Calculated properties

1. hexagonal SZn, -3% uniaxial strain along [11-20]: LDA calculated smallest direct gap 1.917 eV; vs experiment: unstrained SZn (2H, P63mc): band gap 3.91 eV (2 K, gap at Gamma)
2. 2H-Se2W [P6_3/mmc], -1% biaxial strain in the (0001) plane: r2SCAN+rVV10 calculated smallest direct gap 1.748 eV; vs experiment: unstrained Se2W (P63/mmc): smallest direct gap 1.62 eV (300 K, piezoreflectance)
3. rhombohedral ordered Mg0.5Zn0.5Se [R3m]: HSE06@PBE calculated smallest direct gap 2.635 eV
4. orthorhombic ordered CsAuBr2.5I0.5 [Fmm2]: PBEsol calculated smallest direct gap 0.679 eV
5. orthorhombic NbO6Pb2Sc [Amm2]: HSEsol calculated smallest direct gap 3.692 eV; vs experiment: NbO6Pb2Sc (alloy, Pm-3m): band gap 3.2 eV (optical absorption edge)
6. trigonal GeSeSr3 [P3m1]: GLLB-SC calculated smallest direct gap 1.643 eV
7. trigonal AlAsIn2P2 [P3m1]: HSE03 calculated smallest direct gap 1.098 eV
8. wurtzite CdTe [P6_3mc]: AM05 calculated smallest direct gap 0.776 eV; vs experiment: CdTe (wurtzite, P63mc): band gap 1.53 eV (nanostructure, micro-photoluminescence)
9. tetragonal BaO3Ti: HSE06 calculated smallest direct gap 3.689 eV; vs experiment: smallest direct gap 3.05 eV (298 K, optical absorption)
10. Cu2S2Se2W, sheet, +0.8% biaxial strain in its plane: LDA calculated smallest direct gap 1.737 eV
11. B1 AlN: HSE06@PBE calculated smallest direct gap 7.068 eV; vs experiment: AlN (F-43m): smallest direct gap 5.93 eV (film, spectroscopic ellipsometry)
12. trigonal ordered W0.5Mo0.5Se2 [P-3m1], +1.5% biaxial strain in the (0001) plane: HSE06@PBE calculated smallest direct gap 1.752 eV; vs experiment: unstrained W0.5Mo0.5Se2 (alloy, P63/mmc): smallest direct gap 1.6 eV (80 K, reflectance)
13. monoclinic Ba2Bi2O5 [P2_1/c]: PBE calculated smallest direct gap 2.120 eV
14. monoclinic ordered Hf0.5Zr0.5SnSe4 [C2], -2% biaxial strain in the (010) plane: HSE06@PBE (remark: doubtful: the step to a band edge, which was taken from another method's bands, may not hold here) calculated smallest direct gap 1.674 eV
15. orthorhombic ordered Sn0.25Ge0.75S0.5Se0.5 [Imm2]: PW91 calculated smallest direct gap 0.476 eV
16. Bi2InSbSe6, sheet: HSE06@PBE calculated smallest direct gap 1.621 eV